Formula	Space group	Functional	Calculated electronic band gap [eV]	experiment
rhombohedral Cl$_3$SY$_3$	R$\bar{3}$	r2SCAN+rVV10	0.0	-
orthorhombic BeGeN$_2$	Pna2$_1$	an optimally tuned hybrid with spin-orbit coupling	5.5	BeGeN2 (Pmc21): band gap = 4.9 eV (powder, diffuse reflectance)
Sc2InS4	Fd-3m	r2SCANh	0.0	-
monoclinic I$_4$O$_3$W$_2$	C2/m	HSE	0.0	-
monoclinic CaCu$_2$Si	P2$_1$/c	r²SCAN	0.0	-
rhombohedral LuTe$_2$Tl	R$\bar{3}$m	HSE	1.1	-
maricite-type FeNaO$_4$P	-	HSE	4.1	-
monoclinic NaO$_7$P$_2$Sc	P2$_1$/c	HSE	7.2	-